First-principles data

When delta′-Ti2N in I41/amd is calculated with r2SCAN, the cell length a is 4.135 Å, the unit cell dimension c is 8.863 Å, the D_calc is 4.810 g/cm³, the mean nearest-neighbor separation is 2.052 Å, the minimum first-shell coordination distance d_min of N is 2.052 Å and the maximum first-shell N–neighbour separation r_max is 2.074 Å. Experiment gives it a = 4.149, c = 8.786 Å (powder neutron diffraction). Experiment gives Ti2N (P42/mnm) a density of 4.913 g/cm³ (X-ray density).
We ran HSE06 on rhombohedral Y3ScO6 in R3 (+0.8% uniaxial strain along [0001]) and found that its cell length a is 5.647 Å, its unit cell dimension c is 14.92 Å, its D_calc is 4.928 g/cm³, its mean nearest-neighbor separation is 2.166 Å, its minimum first-shell coordination distance d_min of Sc is 2.101 Å and its maximum first-shell Sc–neighbour separation r_max is 2.196 Å.
We ran HSE06 on orthorhombic BiNbO4 in Cmc21 and found that its cell length a is 3.892 Å, its b is 15.15 Å, its unit cell dimension c is 5.659 Å, its D_calc is 7.282 g/cm³, its mean nearest-neighbor separation is 2.000 Å and its minimum first-shell coordination distance d_min of O is 1.832 Å. Measurements on BiNbO4 (phase not stated) find a density of 7.297 g/cm³ (from XRD lattice parameters).
When Hf2RuPt3Si4 in P-4m2 (at 15 GPa) is calculated with r2SCAN, the cell length a is 3.791 Å, the unit cell dimension c is 10.33 Å, the D_calc is 12.93 g/cm³, the mean nearest-neighbor separation is 2.432 Å and the avg. NN distance at the Hf site (12 neighbors) is 2.941 Å.
We ran HSE06 on Mg3Hg2SeTe4 in R3m (+2% biaxial strain in the (0001) plane) and found that its cell length a is 4.630 Å, its unit cell dimension c is 54.48 Å, its D_calc is 5.238 g/cm³, its mean nearest-neighbor separation is 2.781 Å, its minimum first-shell coordination distance d_min of Mg is 2.731 Å and its maximum first-shell Mg–neighbour separation r_max is 2.812 Å.
When CCl3F3Si in C2/m (at 3 GPa) is calculated with HSE06+D3, the cell length a is 11.21 Å, the b is 8.753 Å, the unit cell dimension c is 5.782 Å, the D_calc is 2.385 g/cm³, the mean nearest-neighbor separation is 1.660 Å and the minimum first-shell coordination distance d_min of F is 1.344 Å. Experimentally, CCl3F3Si (C2/m) has a = 11.644, b = 9.383, c = 6.227 Å (single crystal, single-crystal X-ray diffraction, on the paper's own axes).
We ran PBEsol on rhombohedral ordered Zn0.5Cd0.5Se in R3m and found that its cell length a is 4.133 Å, its unit cell dimension c is 40.94 Å, its D_calc is 5.523 g/cm³ and its mean nearest-neighbor separation is 2.506 Å.
When KAgO2 in Pmmm (-3% biaxial strain in the (001) plane) is calculated with HSE06, the cell length a is 2.884 Å, the b is 3.558 Å, the unit cell dimension c is 5.990 Å, the D_calc is 4.834 g/cm³, the mean nearest-neighbor separation is 2.189 Å and the minimum first-shell coordination distance d_min of O is 1.980 Å.
When monoclinic SnGe4Si7 in Cm is calculated with PBEsol, the cell length a is 14.69 Å, the b is 3.941 Å, the unit cell dimension c is 9.439 Å, the D_calc is 3.831 g/cm³, the mean nearest-neighbor separation is 2.396 Å and the cell angle beta (conventional cell) is 106.0 °.
We ran HSE06 on hexagonal ZnTe in P6422 (at 8 GPa) and found that its cell length a is 4.132 Å, its unit cell dimension c is 9.424 Å, its D_calc is 6.899 g/cm³, its mean nearest-neighbor separation is 2.595 Å, its minimum first-shell coordination distance d_min of Zn is 2.595 Å and its maximum first-shell Zn–neighbour separation r_max is 2.595 Å. As measured, ZnTe (F-43m) at ambient pressure has a density of 5.64 g/cm³ (300 K).
When Ti2Pd3NiGe3 in Amm2 is calculated with r2SCAN, the cell length a is 3.707 Å, the b is 11.29 Å, the unit cell dimension c is 6.513 Å, the D_calc is 8.428 g/cm³, the mean nearest-neighbor separation is 2.534 Å and the minimum first-shell coordination distance d_min of Ni is 2.486 Å.
We ran r2SCAN on V2CrMo in P4/mmm and found that its cell length a is 4.213 Å, its unit cell dimension c is 2.992 Å, its D_calc is 7.812 g/cm³ and its mean nearest-neighbor separation is 2.584 Å.
When LiGe2P3 in Imm2 is calculated with r2SCAN, the cell length a is 3.777 Å, the b is 11.53 Å, the unit cell dimension c is 5.616 Å, the D_calc is 3.329 g/cm³ and the mean nearest-neighbor separation is 2.315 Å.
We ran HSE06 on orthorhombic ordered Cd0.5Hg0.5S in Pna21 (+1.5% biaxial strain in the (001) plane) and found that its cell length a is 7.349 Å, its b is 8.479 Å, its unit cell dimension c is 6.720 Å, its D_calc is 5.982 g/cm³, its mean nearest-neighbor separation is 2.566 Å and its minimum first-shell coordination distance d_min of Hg is 2.576 Å.
We ran HSE06 on tetragonal ordered Mg0.5Zn0.5Ge0.5Si0.5As2 in I-4 (+1.2% uniaxial strain along [110]) and found that its cell length a is 5.805 Å, its unit cell dimension c is 11.02 Å, its D_calc is 4.385 g/cm³, its mean nearest-neighbor separation is 2.420 Å, its minimum first-shell coordination distance d_min of Si is 2.366 Å and its maximum first-shell Si–neighbour separation r_max is 2.373 Å.
We ran r2SCAN on orthorhombic Ni5Sn in Cmmm (+2% biaxial strain in the (001) plane) and found that its cell length a is 3.750 Å, its b is 10.82 Å, its unit cell dimension c is 3.547 Å, its D_calc is 9.507 g/cm³, its mean nearest-neighbor separation is 2.474 Å and its minimum first-shell coordination distance d_min of Ni is 2.422 Å.
We ran HSE06 on orthorhombic Cu2GeSe3 in Cmc21 (-1% biaxial strain in the (010) plane) and found that its cell length a is 11.69 Å, its b is 6.897 Å, its unit cell dimension c is 6.440 Å, its D_calc is 5.587 g/cm³, its mean nearest-neighbor separation is 2.373 Å and its minimum first-shell coordination distance d_min of Cu is 2.407 Å. Experiment gives unstrained Cu2GeSe3 (tetragonal) a density of 5.57 g/cm³ (300 K).
We ran PBEsol on monoclinic Fe2Pt3Ni2 in Cm (-2% biaxial strain in the (010) plane) and found that its cell length a is 8.526 Å, its b is 2.723 Å, its unit cell dimension c is 7.630 Å, its D_calc is 15.32 g/cm³, its mean nearest-neighbor separation is 2.502 Å and its minimum first-shell coordination distance d_min of Fe is 2.420 Å.
When tetragonal NaAlSe2 in I-42d (+1.6% uniaxial strain along [110]) is calculated with HSE06, the cell length a is 6.603 Å, the unit cell dimension c is 9.698 Å, the D_calc is 3.267 g/cm³, the mean nearest-neighbor separation is 2.519 Å, the minimum first-shell coordination distance d_min of Na is 2.905 Å and the maximum first-shell Na–neighbour separation r_max is 2.915 Å.
When post-perovskite MgGeO3 in Cmcm (at 4 GPa) is calculated with HSE06, the cell length a is 2.788 Å, the b is 9.260 Å, the unit cell dimension c is 6.876 Å, the D_calc is 5.423 g/cm³, the mean nearest-neighbor separation is 1.915 Å and the minimum first-shell coordination distance d_min of O is 1.883 Å. When MgGeO3 (ilmenite, R-3) at ambient pressure is measured, the density is 4.97 g/cm³.
We ran PBEsol on 3R-CuInO2 (-0.5% uniaxial strain along [1-100]) and found that its cell length a is 3.299 Å, its unit cell dimension c is 17.33 Å, its D_calc is 6.395 g/cm³, its mean nearest-neighbor separation is 1.914 Å, its minimum first-shell coordination distance d_min of O is 1.825 Å and its maximum first-shell O–neighbour separation r_max is 1.825 Å. In the lab, unstrained CuInO2 (R-3m) shows a = 3.292, c = 17.388 Å (diffraction).
We ran r2SCAN+rVV10 on tetragonal ordered Ge0.5Sn0.5OBr in P4mm and found that its cell length a is 3.648 Å, its unit cell dimension c is 8.163 Å, its D_calc is 5.857 g/cm³ and its mean nearest-neighbor separation is 2.434 Å.
When ZrPtSi in Pnma (+1.2% uniaxial strain along [100]) is calculated with r2SCAN, the cell length a is 6.711 Å, the b is 3.895 Å, the unit cell dimension c is 7.546 Å, the D_calc is 10.59 g/cm³, the mean nearest-neighbor separation is 2.575 Å and the minimum first-shell coordination distance d_min of Pt is 2.476 Å. In experiments on ZrPtSi (Pnma), a = 6.597, b = 3.902, c = 7.539 Å (quoted from experiment, on the paper's own axes).
We ran r2SCAN on trigonal Co2Al3 in P-3m1 and found that its cell length a is 3.988 Å, its unit cell dimension c is 4.834 Å, its D_calc is 4.959 g/cm³, its mean nearest-neighbor separation is 2.402 Å, its minimum first-shell coordination distance d_min of Co is 2.401 Å and its maximum first-shell Co–neighbour separation r_max is 2.682 Å.